Relaxed structures from a DFT study of interstitial Mo in Si2CN4 (Aea2)

They can include metastable forms and reference structures, such as a clean host or a free molecule. Learned potentials proposed many of the starting structures, and made any amorphous part.

A periodic cell (C24MoN96Si48), relaxed in r2SCAN with forces of up to 0.13 eV/Å left:
169
Lattice="0 -13.9259 0 0 0 -14.5487 10.9346 -6.963 -7.2743" pbc="T T T"
N 10.838 -19.804 -21.652
N 10.261 -17.144 -21.084
Si 7.657 -18.028 -19.407
Si 10.428 -16.797 -19.413
Si 8.779 -9.726 -19.401
N 10.834 -15.171 -19.153
C 8.239 -6.913 -19.166
N 8.484 -8.094 -19.112
N 7.986 -5.736 -19.147
N 8.897 -17.093 -18.653
N 7.539 -10.675 -18.66
N 10.275 -10.156 -18.648
Si 8.74 -16.73 -16.98
Si 7.705 -11.08 -16.995
Si 4.929 -9.8 -16.956
Si 10.435 -9.775 -16.972
Si 6.006 -4.152 -16.983
C 8.226 -13.908 -16.769
N 8.105 -12.708 -16.778
N 8.345 -15.108 -16.699
N 10.852 -8.159 -16.738
C 5.447 -6.973 -16.717
N 5.635 -5.779 -16.722
N 5.254 -8.162 -16.646
N 2.808 -15.19 -16.265
N 7.516 -17.7 -16.228
N 10.254 -17.086 -16.233
N 6.186 -10.754 -16.233
N 3.431 -10.238 -16.23
N 8.912 -10.114 -16.225
N 4.782 -3.185 -16.226
C 2.629 -13.883 -16.117
Si 7.671 -18.043 -14.551
Si 4.911 -16.768 -14.56
Si 10.408 -16.724 -14.557
Si 0.487 -11.251 -14.566
Si 6.046 -11.131 -14.562
Si 3.242 -9.935 -14.555
Si 2.182 -4.321 -14.569
Si 8.751 -9.753 -14.549
C 0.544 -13.931 -14.361
N 4.895 -15.07 -14.274
N 10.757 -15.093 -14.3
Mo 2.327 -14.995 -14.293
C 5.369 -13.938 -14.335
N 5.79 -12.819 -14.346
N 2.878 -8.302 -14.259
N 8.384 -8.124 -14.294
C 2.744 -7.111 -14.304
C 8.181 -6.936 -14.303
N 2.623 -5.907 -14.282
N 0.331 -1.318 -14.309
N 7.966 -5.75 -14.249
N 6.165 -17.627 -13.786
N 8.895 -17.093 -13.799
N 2.027 -10.893 -13.817
N 7.536 -10.729 -13.796
N 4.773 -10.261 -13.803
N 10.262 -10.107 -13.794
N 0.677 -3.948 -13.798
N 3.375 -3.274 -13.834
C 2.627 -13.845 -12.495
N 2.788 -15.142 -12.318
Si 8.74 -16.722 -12.121
Si 2.209 -11.212 -12.127
Si 7.696 -11.069 -12.11
Si 4.924 -9.806 -12.146
Si 10.429 -9.757 -12.115
Si 0.529 -4.212 -12.096
Si 5.995 -4.121 -12.116
Si 3.239 -2.859 -12.133
N 5.268 -8.146 -11.984
C 5.438 -6.952 -11.968
N 8.365 -15.089 -11.882
C 8.223 -13.891 -11.888
N 5.598 -5.753 -11.913
N 2.611 -12.818 -11.763
N 8.076 -12.694 -11.841
N 10.858 -8.154 -11.823
C 0.041 -7.015 -11.838
N 0.191 -5.82 -11.729
N 7.502 -17.673 -11.372
N 10.25 -17.097 -11.378
N 0.691 -10.809 -11.372
N 6.178 -10.707 -11.37
N 3.415 -10.176 -11.395
N 8.908 -10.089 -11.366
N 2.044 -3.799 -11.353
N 4.757 -3.148 -11.382
Si 7.659 -18.032 -9.691
Si 10.435 -16.79 -9.692
Si 4.923 -16.694 -9.701
Si 0.54 -11.115 -9.688
Si 6.024 -11.059 -9.692
Si 3.269 -9.787 -9.726
Si 8.774 -9.732 -9.684
Si 2.217 -4.146 -9.668
N 5.246 -15.057 -9.492
C 5.468 -13.871 -9.48
N 2.902 -8.149 -9.503
C 2.76 -6.954 -9.476
N 7.968 -5.746 -9.46
N 10.86 -15.173 -9.411
C 0.035 -13.922 -9.439
N 5.699 -12.691 -9.409
N 8.486 -8.1 -9.372
C 8.233 -6.92 -9.438
N 2.626 -5.757 -9.392
N 0.146 -12.724 -9.344
N 8.898 -17.088 -8.953
N 4.786 -10.109 -8.954
N 6.149 -17.637 -8.942
N 2.053 -10.726 -8.946
N 7.537 -10.683 -8.945
N 10.282 -10.16 -8.946
N 0.696 -3.797 -8.935
N 3.417 -3.14 -8.942
Si 8.763 -16.712 -7.276
Si 2.218 -11.066 -7.269
Si 7.707 -11.046 -7.272
Si 10.481 -9.818 -7.271
Si 4.946 -9.724 -7.28
Si 0.543 -4.128 -7.252
Si 5.99 -4.071 -7.262
Si 3.259 -2.772 -7.263
C 5.459 -6.893 -7.053
N 2.865 -15.081 -7.011
N 8.442 -15.06 -7.036
C 2.73 -13.883 -7.031
C 8.27 -13.865 -7.041
N 2.595 -12.687 -6.99
N 8.108 -12.667 -6.991
N 5.303 -8.089 -7.043
C 0.001 -6.939 -7.022
N 0.175 -5.747 -6.955
N 5.612 -5.697 -7.006
N 7.504 -17.631 -6.523
N 0.701 -10.704 -6.526
N 6.187 -10.674 -6.533
N 3.437 -10.096 -6.519
N 8.936 -10.053 -6.538
N 2.059 -3.759 -6.51
N 4.771 -3.106 -6.499
Si 0.544 -11.092 -4.856
Si 6.024 -11.043 -4.861
Si 4.926 -16.67 -4.819
Si 3.265 -9.764 -4.832
Si 2.223 -4.114 -4.833
C 0.034 -13.916 -4.62
C 5.483 -13.863 -4.598
N 0.137 -12.717 -4.64
N 5.679 -12.676 -4.615
N 2.879 -8.129 -4.576
C 2.772 -6.928 -4.598
N 2.672 -5.722 -4.56
N 5.304 -15.055 -4.524
N 6.142 -17.668 -4.096
N 2.056 -10.754 -4.099
N 4.795 -10.101 -4.096
N 0.687 -3.811 -4.106
N 3.391 -3.078 -4.068
Si 2.211 -11.235 -2.43
Si 0.525 -4.199 -2.442
Si 3.237 -2.817 -2.373
N 2.601 -12.866 -2.307
C 0.01 -7.011 -2.191
N 0.094 -5.806 -2.183
N 0.685 -10.836 -1.692
N 2.058 -3.904 -1.688

A periodic cell (C24MoN96Si48, charge -2, atomic moments summing to 1.7 μB), relaxed in r2SCAN:
169
Lattice="0 -13.9259 0 0 0 -14.5487 10.9346 -6.963 -7.2743" pbc="T T T"
N 10.706 -19.728 -21.616
N 10.265 -17.061 -21.088
Si 7.662 -18.024 -19.41
Si 10.435 -16.769 -19.407
Si 8.778 -9.714 -19.401
C 8.228 -6.91 -19.154
N 10.808 -15.147 -19.087
C 10.918 -13.948 -19.115
N 8.435 -8.096 -19.076
N 7.997 -5.73 -19.149
N 8.895 -17.084 -18.657
N 7.54 -10.685 -18.665
N 10.274 -10.125 -18.647
Si 8.737 -16.729 -16.985
Si 7.698 -11.075 -16.995
Si 4.908 -9.821 -16.957
Si 10.428 -9.762 -16.974
Si 5.991 -4.148 -16.979
C 8.22 -13.904 -16.765
N 8.099 -12.704 -16.768
N 8.341 -15.103 -16.7
N 5.238 -8.174 -16.673
N 10.805 -8.146 -16.687
C 5.444 -6.985 -16.734
N 5.651 -5.794 -16.737
N 7.514 -17.698 -16.235
N 10.253 -17.077 -16.237
C 2.562 -13.926 -16.21
N 6.18 -10.753 -16.231
N 3.417 -10.265 -16.232
N 8.904 -10.112 -16.223
N 4.771 -3.195 -16.227
Si 7.659 -18.021 -14.554
Si 4.859 -16.761 -14.558
Si 10.409 -16.72 -14.564
Si 0.458 -11.231 -14.556
Si 6.034 -11.137 -14.56
Si 3.216 -9.949 -14.556
Si 8.742 -9.743 -14.55
Si 2.181 -4.29 -14.553
N 10.758 -15.086 -14.306
N 4.831 -15.04 -14.28
Mo 2.338 -14.699 -14.281
C 5.333 -13.923 -14.334
C 10.917 -13.892 -14.305
C 0.494 -13.828 -14.318
N 5.812 -12.821 -14.336
N 2.86 -8.312 -14.276
N 8.37 -8.111 -14.3
C 2.68 -7.122 -14.31
C 8.172 -6.921 -14.311
N 2.5 -5.928 -14.283
N 7.962 -5.735 -14.263
N 0.269 -1.217 -14.265
N 6.167 -17.584 -13.796
N 8.897 -17.085 -13.805
N 2.013 -10.915 -13.809
N 7.525 -10.713 -13.795
N 4.76 -10.264 -13.806
N 10.253 -10.099 -13.795
N 0.672 -3.888 -13.802
N 3.408 -3.341 -13.787
C 2.588 -13.933 -12.341
Si 8.736 -16.72 -12.125
Si 2.21 -11.288 -12.112
Si 7.686 -11.059 -12.112
Si 4.907 -9.812 -12.148
Si 10.425 -9.749 -12.114
Si 0.527 -4.184 -12.114
Si 5.984 -4.112 -12.134
Si 3.203 -2.811 -12.11
N 5.274 -8.156 -11.979
C 5.456 -6.962 -11.996
N 5.642 -5.767 -11.976
N 2.776 -15.171 -11.872
N 8.36 -15.083 -11.894
C 8.217 -13.885 -11.9
N 8.073 -12.689 -11.857
N 10.819 -8.135 -11.84
N 0.082 -5.784 -11.792
N 2.591 -12.837 -11.626
N 7.501 -17.671 -11.38
N 10.245 -17.082 -11.378
N 0.686 -10.793 -11.376
N 6.168 -10.714 -11.37
N 3.403 -10.176 -11.402
N 8.903 -10.089 -11.365
N 2.046 -3.88 -11.362
N 4.753 -3.192 -11.376
Si 7.66 -18.02 -9.699
Si 10.438 -16.772 -9.688
Si 4.906 -16.71 -9.718
Si 0.536 -11.115 -9.704
Si 6.027 -11.079 -9.693
Si 3.267 -9.805 -9.736
Si 8.778 -9.728 -9.681
Si 2.202 -4.165 -9.682
N 5.27 -15.081 -9.455
C 5.477 -13.894 -9.47
C 10.902 -13.939 -9.483
N 2.918 -8.165 -9.481
C 8.223 -6.912 -9.456
N 7.987 -5.732 -9.468
N 10.831 -15.142 -9.429
C 0.008 -13.911 -9.422
N 5.72 -12.714 -9.411
N 8.431 -8.099 -9.405
C 2.741 -6.974 -9.445
N 0.11 -12.713 -9.339
N 2.569 -5.783 -9.338
N 6.147 -17.65 -8.951
N 8.89 -17.067 -8.957
N 4.783 -10.136 -8.955
N 2.042 -10.725 -8.947
N 7.539 -10.682 -8.946
N 10.287 -10.107 -8.942
N 0.686 -3.785 -8.937
N 3.416 -3.181 -8.94
Si 8.757 -16.691 -7.278
Si 2.211 -11.079 -7.278
Si 7.729 -11.018 -7.269
Si 4.944 -9.749 -7.284
Si 10.512 -9.701 -7.262
Si 0.531 -4.118 -7.259
Si 5.999 -4.083 -7.276
Si 3.257 -2.798 -7.273
N 5.293 -8.108 -7.051
C 5.468 -6.914 -7.062
N 2.87 -15.1 -7.018
N 8.384 -15.044 -7.048
C 2.72 -13.904 -7.043
C 8.254 -13.845 -7.045
N 2.567 -12.709 -7.006
N 8.126 -12.643 -6.987
N 0.134 -5.735 -6.967
N 5.639 -5.72 -7.019
N 7.508 -17.632 -6.527
N 0.7 -10.698 -6.534
N 6.194 -10.68 -6.532
N 3.44 -10.126 -6.523
N 8.939 -10.012 -6.539
N 2.046 -3.766 -6.515
N 4.77 -3.139 -6.513
Si 0.533 -11.08 -4.861
Si 6.028 -11.07 -4.863
Si 4.914 -16.712 -4.829
Si 3.264 -9.793 -4.835
Si 2.207 -4.132 -4.838
N 0.09 -12.7 -4.676
N 5.296 -15.085 -4.57
C 0.004 -13.899 -4.637
C 5.483 -13.895 -4.62
N 5.705 -12.71 -4.631
N 2.914 -8.153 -4.587
C 2.743 -6.96 -4.62
N 2.576 -5.766 -4.601
N 6.148 -17.679 -4.099
N 2.035 -10.74 -4.106
N 4.791 -10.142 -4.098
N 0.684 -3.787 -4.101
N 3.411 -3.167 -4.084
N 2.554 -12.908 -2.464
Si 2.197 -11.287 -2.443
Si 0.522 -4.167 -2.423
Si 3.211 -2.798 -2.388
N 0.023 -5.77 -2.209
N 2.769 -15.209 -1.936
N 0.684 -10.808 -1.686
N 2.061 -3.934 -1.689

A periodic cell (C24MoN96Si48, charge -4, atomic moments summing to 1.7 μB), relaxed in r2SCAN with forces of up to 0.16 eV/Å left:
169
Lattice="0 -13.9259 0 0 0 -14.5487 10.9346 -6.963 -7.2743" pbc="T T T"
N 10.867 -19.803 -21.597
N 10.271 -17.121 -21.088
Si 7.668 -18.046 -19.406
Si 10.437 -16.786 -19.416
Si 8.781 -9.742 -19.418
C 8.23 -6.934 -19.165
N 10.782 -15.149 -19.135
C 10.932 -13.953 -19.126
N 8.418 -8.122 -19.096
N 8.01 -5.75 -19.149
N 8.898 -17.104 -18.658
N 7.54 -10.699 -18.668
N 10.268 -10.149 -18.646
Si 8.737 -16.744 -16.984
Si 7.679 -11.097 -16.991
Si 10.417 -9.777 -16.977
Si 5.984 -4.151 -16.966
Si 4.928 -9.84 -16.949
C 8.23 -13.919 -16.78
N 8.123 -12.72 -16.809
N 8.371 -15.116 -16.72
N 5.267 -8.187 -16.703
N 10.778 -8.152 -16.694
C 5.47 -6.998 -16.747
N 5.68 -5.809 -16.744
C 2.708 -13.836 -16.318
N 7.52 -17.716 -16.234
N 10.255 -17.096 -16.236
N 6.178 -10.775 -16.231
N 3.423 -10.242 -16.231
N 8.899 -10.139 -16.225
N 4.769 -3.223 -16.22
Si 7.655 -18.054 -14.55
Si 10.399 -16.733 -14.567
Si 5.962 -11.27 -14.552
Si 4.895 -16.707 -14.537
Si 0.505 -11.284 -14.548
Si 3.234 -9.922 -14.547
Si 8.706 -9.796 -14.547
Si 2.194 -4.25 -14.55
C 2.67 -7.099 -14.358
N 2.51 -5.905 -14.364
N 10.757 -15.096 -14.308
Mo 2.783 -14.423 -14.348
C 0.726 -13.893 -14.34
C 10.927 -13.903 -14.318
C 4.83 -13.824 -14.322
N 5.732 -12.873 -14.346
N 2.82 -8.293 -14.297
N 8.353 -8.155 -14.299
C 8.201 -6.958 -14.326
N 8.053 -5.762 -14.297
N 0.36 -1.249 -14.308
N 5.144 -15.117 -14.247
N 6.154 -17.712 -13.806
N 8.894 -17.1 -13.804
N 2.038 -10.885 -13.794
N 7.497 -10.759 -13.804
N 4.78 -10.188 -13.815
N 10.237 -10.127 -13.797
N 0.66 -3.924 -13.811
N 3.433 -3.371 -13.769
C 2.72 -13.891 -12.313
Si 4.914 -9.813 -12.155
Si 8.727 -16.735 -12.125
Si 2.229 -11.278 -12.106
Si 7.666 -11.098 -12.134
Si 10.403 -9.757 -12.119
Si 0.545 -4.18 -12.127
Si 5.981 -4.136 -12.138
Si 3.229 -2.766 -12.138
C 10.93 -20.859 -11.933
N 8.373 -15.103 -11.872
C 8.21 -13.908 -11.89
N 5.309 -8.173 -11.897
N 10.777 -8.129 -11.874
C 5.479 -6.979 -11.918
N 5.66 -5.785 -11.879
N 2.865 -15.125 -11.816
N 8.082 -12.711 -11.821
N 0.141 -5.795 -11.767
N 2.577 -12.81 -11.571
N 7.505 -17.695 -11.377
N 10.238 -17.098 -11.375
N 0.698 -10.774 -11.37
N 6.159 -10.741 -11.371
N 3.408 -10.145 -11.393
N 8.887 -10.117 -11.377
N 2.049 -3.831 -11.369
N 4.764 -3.206 -11.37
Si 7.667 -18.042 -9.7
Si 10.444 -16.78 -9.684
Si 4.916 -16.724 -9.724
Si 0.548 -11.122 -9.709
Si 6.021 -11.098 -9.699
Si 3.273 -9.795 -9.732
Si 8.771 -9.757 -9.691
Si 2.207 -4.14 -9.704
C 5.481 -13.914 -9.457
C 10.921 -13.936 -9.493
C 8.209 -6.937 -9.464
N 8.008 -5.75 -9.451
N 5.314 -15.107 -9.42
N 10.799 -15.136 -9.446
C 0.003 -13.919 -9.43
N 5.686 -12.726 -9.401
N 2.928 -8.155 -9.436
N 8.374 -8.131 -9.44
C 2.751 -6.961 -9.448
N 2.579 -5.768 -9.384
N 0.123 -12.722 -9.345
N 6.153 -17.676 -8.951
N 8.895 -17.086 -8.954
N 4.79 -10.139 -8.956
N 2.046 -10.716 -8.942
N 7.535 -10.713 -8.95
N 10.273 -10.114 -8.946
N 0.695 -3.778 -8.937
N 3.424 -3.182 -8.934
Si 8.773 -16.73 -7.273
Si 2.213 -11.072 -7.277
Si 7.74 -11.042 -7.271
Si 4.958 -9.768 -7.287
Si 10.557 -9.655 -7.264
Si 0.532 -4.116 -7.263
Si 6.002 -4.1 -7.278
Si 3.267 -2.799 -7.271
C 5.483 -6.934 -7.058
N 2.899 -15.092 -7.019
N 8.411 -15.079 -7.027
C 2.739 -13.897 -7.045
C 8.261 -13.881 -7.045
N 2.58 -12.703 -7.01
N 8.111 -12.682 -7.007
N 5.324 -8.13 -7.042
N 0.17 -5.749 -6.995
N 5.637 -5.739 -7.018
N 7.51 -17.659 -6.527
N 0.699 -10.701 -6.538
N 6.197 -10.706 -6.534
N 3.447 -10.121 -6.529
N 8.95 -10.048 -6.547
N 2.043 -3.75 -6.513
N 4.775 -3.161 -6.512
Si 0.538 -11.071 -4.861
Si 6.029 -11.081 -4.859
Si 4.923 -16.727 -4.825
Si 3.276 -9.774 -4.843
Si 2.208 -4.104 -4.83
N 0.111 -12.699 -4.699
N 5.337 -15.102 -4.61
C 5.501 -13.908 -4.63
N 5.704 -12.721 -4.628
N 2.968 -8.121 -4.62
C 2.768 -6.933 -4.636
N 2.577 -5.743 -4.607
N 6.154 -17.7 -4.099
N 2.024 -10.673 -4.114
N 4.791 -10.148 -4.103
N 0.681 -3.77 -4.103
N 3.419 -3.155 -4.083
N 2.554 -12.866 -2.623
Si 2.21 -11.254 -2.462
Si 0.533 -4.139 -2.416
Si 3.238 -2.751 -2.372
N 0.098 -5.771 -2.221
N 2.859 -15.129 -2.026
N 0.699 -10.801 -1.682
N 2.057 -3.863 -1.684

A periodic cell (C24MoN96Si48, charge -3, atomic moments summing to 0.9 μB), relaxed in r2SCAN with forces of up to 0.18 eV/Å left:
169
Lattice="0 -13.9259 0 0 0 -14.5487 10.9346 -6.963 -7.2743" pbc="T T T"
C 10.914 -20.847 -21.596
N 10.747 -8.117 -21.601
N 10.252 -17.038 -21.072
Si 7.734 -18.002 -19.386
Si 10.514 -16.541 -19.392
Si 8.755 -9.742 -19.389
C 8.225 -6.912 -19.156
N 10.871 -12.707 -19.124
N 8.34 -8.114 -19.14
N 8.104 -5.713 -19.114
N 8.934 -17.009 -18.654
N 6.19 -17.684 -18.646
N 7.529 -10.714 -18.639
N 10.28 -10.053 -18.649
Si 8.762 -16.725 -16.974
Si 7.68 -11.102 -16.966
Si 4.93 -9.798 -16.97
Si 10.438 -9.8 -16.962
Si 6.019 -4.142 -16.975
N 5.317 -8.16 -16.791
C 5.461 -6.965 -16.779
C 8.205 -13.923 -16.706
N 8.003 -12.736 -16.703
C 10.933 -6.989 -16.692
N 5.625 -5.769 -16.743
N 8.373 -15.115 -16.62
N 10.817 -8.189 -16.604
N 7.531 -17.71 -16.225
N 10.26 -17.124 -16.212
N 6.172 -10.728 -16.214
N 3.441 -10.204 -16.219
N 8.916 -10.16 -16.216
N 4.794 -3.177 -16.225
Si 3.251 -9.678 -14.55
N 2.87 -8.062 -14.592
Si 7.646 -18.082 -14.541
Si 10.402 -16.782 -14.539
Si 4.929 -16.735 -14.543
Si 0.532 -11.055 -14.516
Si 5.973 -11.061 -14.528
Si 8.751 -9.802 -14.542
Si 2.217 -4.251 -14.484
N 5.294 -15.094 -14.315
C 5.45 -13.897 -14.326
N 0.135 -12.691 -14.267
N 5.606 -12.702 -14.285
N 8.419 -8.168 -14.288
C 8.196 -6.982 -14.31
N 7.998 -5.794 -14.291
N 10.75 -15.158 -14.229
N 2.56 -5.799 -13.962
N 6.146 -17.694 -13.796
N 8.885 -17.142 -13.791
N 2.056 -10.725 -13.8
N 7.517 -10.748 -13.798
N 10.265 -10.19 -13.795
N 4.778 -10.085 -13.792
N 0.698 -3.743 -13.795
N 3.413 -3.148 -13.808
C 2.742 -7.111 -13.734
Si 8.686 -16.786 -12.118
Si 2.213 -11.067 -12.121
Si 7.639 -11.101 -12.119
Si 10.42 -9.836 -12.119
Si 4.934 -9.614 -12.112
Si 0.467 -4.202 -12.131
Si 5.885 -4.193 -12.116
Si 3.252 -2.782 -12.13
N 8.322 -15.145 -11.866
C 2.652 -13.924 -11.894
C 8.152 -13.949 -11.895
N 7.978 -12.754 -11.87
N 2.587 -12.723 -11.89
N 10.798 -8.203 -11.87
N 0.097 -8.063 -11.918
N 5.384 -8.02 -11.888
C 0.647 -6.875 -11.883
C 4.737 -6.891 -11.888
N 5.159 -5.648 -11.867
N 2.699 -15.135 -11.838
Mo 2.732 -6.177 -11.841
N 7.464 -17.763 -11.384
N 10.217 -17.146 -11.375
N 4.799 -16.933 -11.386
N 0.678 -10.773 -11.382
N 6.15 -10.682 -11.377
N 8.909 -10.189 -11.37
N 3.432 -10.13 -11.365
N 2.094 -3.884 -11.42
C 2.744 -7.196 -9.998
Si 7.634 -18.088 -9.707
Si 10.387 -16.781 -9.699
Si 4.91 -16.718 -9.692
Si 0.536 -11.128 -9.72
Si 5.992 -11.078 -9.717
Si 3.237 -9.759 -9.686
Si 8.752 -9.795 -9.701
N 2.615 -5.899 -9.668
Si 2.227 -4.289 -9.706
N 10.719 -15.146 -9.463
C 10.902 -13.957 -9.466
N 5.664 -12.73 -9.491
N 8.419 -8.159 -9.46
C 8.187 -6.977 -9.475
C 5.44 -13.912 -9.426
N 0.11 -12.752 -9.431
N 7.978 -5.792 -9.416
N 5.215 -15.094 -9.294
N 2.854 -8.204 -9.207
N 8.876 -17.143 -8.951
N 2.057 -10.841 -8.955
N 0.71 -3.841 -8.958
N 3.411 -3.247 -8.95
N 6.143 -17.682 -8.94
N 7.515 -10.731 -8.949
N 4.77 -10.169 -8.933
N 10.268 -10.151 -8.948
Si 8.744 -16.725 -7.276
Si 2.197 -11.15 -7.281
Si 7.68 -11.083 -7.271
Si 4.919 -9.786 -7.275
Si 10.425 -9.764 -7.27
Si 0.544 -4.195 -7.285
Si 6.01 -4.147 -7.268
Si 3.258 -2.871 -7.283
N 8.305 -15.103 -7.091
C 8.193 -13.904 -7.07
N 2.858 -15.174 -7.016
C 2.706 -13.977 -7.023
N 2.546 -12.784 -6.961
N 8.044 -12.709 -7.021
N 5.304 -8.166 -6.958
C 0.004 -7.008 -7.02
C 5.467 -6.973 -7.027
N 0.17 -5.814 -6.998
N 5.651 -5.78 -7.015
N 7.522 -17.689 -6.519
N 0.685 -10.788 -6.514
N 6.162 -10.737 -6.521
N 3.422 -10.204 -6.511
N 8.896 -10.108 -6.521
N 2.051 -3.835 -6.514
N 4.775 -3.198 -6.516
Si 6.026 -11.102 -4.85
Si 4.938 -16.761 -4.842
Si 0.516 -11.14 -4.84
Si 3.259 -9.84 -4.843
Si 2.214 -4.191 -4.838
N 5.255 -15.117 -4.594
C 5.473 -13.93 -4.62
N 0.138 -12.771 -4.581
N 5.68 -12.743 -4.591
N 2.876 -8.211 -4.588
C 2.729 -7.016 -4.614
N 2.579 -5.82 -4.583
C 0 -0.043 -4.617
N 2.034 -10.796 -4.088
N 4.777 -10.182 -4.098
N 0.708 -3.821 -4.079
N 3.433 -3.227 -4.085
Si 2.202 -11.135 -2.399
Si 0.548 -4.186 -2.394
Si 3.258 -2.883 -2.399
N 2.829 -15.184 -2.16
C 2.681 -13.985 -2.19
N 2.52 -12.791 -2.172
N 0.117 -5.799 -2.169
N 0.684 -10.758 -1.669
N 2.075 -3.89 -1.649

A periodic cell (C24MoN96Si48, charge -1, atomic moments summing to 0.9 μB), relaxed in r2SCAN with forces of up to 0.15 eV/Å left:
169
Lattice="0 -13.9259 0 0 0 -14.5487 10.9346 -6.963 -7.2743" pbc="T T T"
N 10.898 -19.836 -21.63
N 10.258 -17.171 -21.088
Si 7.654 -18.042 -19.409
Si 10.428 -16.81 -19.422
Si 8.784 -9.737 -19.41
N 10.811 -15.177 -19.17
C 8.229 -6.928 -19.165
N 8.463 -8.111 -19.104
N 7.978 -5.75 -19.149
N 8.896 -17.109 -18.655
N 7.541 -10.689 -18.662
N 10.274 -10.168 -18.65
Si 8.741 -16.739 -16.986
Si 7.699 -11.084 -16.995
Si 4.927 -9.795 -16.961
Si 10.433 -9.78 -16.98
Si 5.987 -4.137 -16.98
C 8.225 -13.912 -16.771
N 8.089 -12.714 -16.767
N 8.359 -15.111 -16.714
N 5.279 -8.158 -16.673
N 10.829 -8.161 -16.73
C 5.452 -6.964 -16.726
N 5.625 -5.769 -16.715
N 2.754 -15.177 -16.377
N 7.506 -17.693 -16.23
N 10.253 -17.096 -16.234
N 6.183 -10.746 -16.231
N 3.427 -10.211 -16.235
N 8.91 -10.12 -16.227
N 4.769 -3.169 -16.23
C 2.644 -13.878 -16.121
Si 7.655 -18.035 -14.553
Si 4.888 -16.748 -14.565
Si 10.405 -16.732 -14.561
Si 0.5 -11.284 -14.563
Si 6.038 -11.12 -14.56
Si 3.24 -9.911 -14.558
Si 8.751 -9.75 -14.554
Si 2.181 -4.296 -14.567
N 10.751 -15.096 -14.307
Mo 2.466 -14.957 -14.267
N 4.865 -15.047 -14.266
C 0.611 -13.976 -14.331
C 5.335 -13.912 -14.328
C 10.926 -13.905 -14.306
N 5.791 -12.805 -14.335
N 2.89 -8.272 -14.267
N 8.384 -8.117 -14.307
C 2.776 -7.077 -14.301
C 8.171 -6.931 -14.312
N 2.683 -5.871 -14.268
N 7.947 -5.746 -14.257
N 0.34 -1.337 -14.259
N 6.15 -17.608 -13.793
N 8.89 -17.095 -13.802
N 2.032 -10.865 -13.815
N 7.532 -10.719 -13.798
N 4.775 -10.234 -13.804
N 10.258 -10.111 -13.796
N 0.664 -3.982 -13.805
N 3.351 -3.223 -13.828
C 2.652 -13.838 -12.449
Si 8.737 -16.725 -12.122
N 2.73 -15.123 -12.128
Si 2.222 -11.215 -12.127
Si 7.69 -11.067 -12.114
Si 4.925 -9.791 -12.144
Si 10.426 -9.759 -12.115
Si 0.531 -4.224 -12.105
Si 5.976 -4.101 -12.122
Si 3.206 -2.798 -12.111
N 5.294 -8.137 -11.972
C 5.445 -6.939 -11.969
N 8.367 -15.089 -11.892
C 8.219 -13.892 -11.899
N 8.067 -12.696 -11.855
N 5.595 -5.74 -11.925
N 10.834 -8.149 -11.843
C 0.024 -7.022 -11.844
N 2.622 -12.79 -11.72
N 0.171 -5.828 -11.719
N 7.492 -17.669 -11.378
N 10.245 -17.098 -11.378
N 0.696 -10.799 -11.373
N 6.175 -10.705 -11.372
N 3.415 -10.145 -11.397
N 8.906 -10.098 -11.366
N 2.049 -3.833 -11.363
N 4.745 -3.139 -11.382
Si 7.655 -18.038 -9.7
Si 10.434 -16.795 -9.687
Si 4.915 -16.701 -9.704
Si 0.545 -11.121 -9.696
Si 6.024 -11.07 -9.696
Si 3.272 -9.789 -9.725
Si 8.777 -9.745 -9.68
Si 2.212 -4.153 -9.68
N 5.266 -15.073 -9.457
C 5.471 -13.885 -9.473
N 2.913 -8.153 -9.466
C 2.759 -6.959 -9.451
C 8.224 -6.929 -9.454
N 7.977 -5.75 -9.476
N 10.835 -15.17 -9.416
C 0.028 -13.925 -9.444
N 5.694 -12.702 -9.424
N 8.448 -8.114 -9.392
N 2.613 -5.763 -9.369
N 0.145 -12.728 -9.35
N 6.142 -17.656 -8.952
N 8.89 -17.096 -8.956
N 4.789 -10.119 -8.954
N 2.052 -10.725 -8.945
N 7.538 -10.7 -8.949
N 10.281 -10.157 -8.943
N 0.694 -3.799 -8.938
N 3.411 -3.151 -8.944
Si 8.765 -16.733 -7.276
Si 2.216 -11.071 -7.271
Si 7.72 -11.057 -7.274
Si 10.508 -9.784 -7.262
Si 4.953 -9.745 -7.28
Si 0.539 -4.128 -7.258
Si 5.988 -4.087 -7.272
Si 3.258 -2.781 -7.268
C 5.464 -6.913 -7.054
N 2.87 -15.087 -7.012
N 8.446 -15.079 -7.027
C 2.727 -13.891 -7.034
C 8.271 -13.884 -7.041
N 2.583 -12.696 -6.996
N 8.104 -12.686 -6.999
N 5.311 -8.109 -7.037
N 0.161 -5.749 -6.969
N 5.614 -5.717 -7.015
N 7.499 -17.647 -6.527
N 0.701 -10.704 -6.526
N 6.194 -10.692 -6.534
N 3.441 -10.108 -6.522
N 8.94 -10.061 -6.543
N 2.055 -3.764 -6.516
N 4.769 -3.128 -6.508
Si 0.545 -11.089 -4.852
Si 6.027 -11.058 -4.861
Si 4.919 -16.688 -4.826
Si 3.269 -9.773 -4.835
Si 2.219 -4.115 -4.835
N 5.313 -15.07 -4.556
C 0.025 -13.912 -4.628
C 5.485 -13.877 -4.608
N 0.13 -12.714 -4.65
N 5.681 -12.689 -4.61
N 2.903 -8.133 -4.588
C 2.769 -6.935 -4.612
N 2.644 -5.733 -4.58
N 6.141 -17.676 -4.099
N 2.052 -10.74 -4.098
N 4.798 -10.114 -4.1
N 0.686 -3.806 -4.106
N 3.396 -3.098 -4.078
Si 2.215 -11.243 -2.426
Si 0.527 -4.189 -2.434
Si 3.211 -2.773 -2.382
N 2.594 -12.856 -2.33
C 0.001 -7.008 -2.201
N 0.096 -5.805 -2.203
N 0.686 -10.83 -1.688
N 2.062 -3.906 -1.692
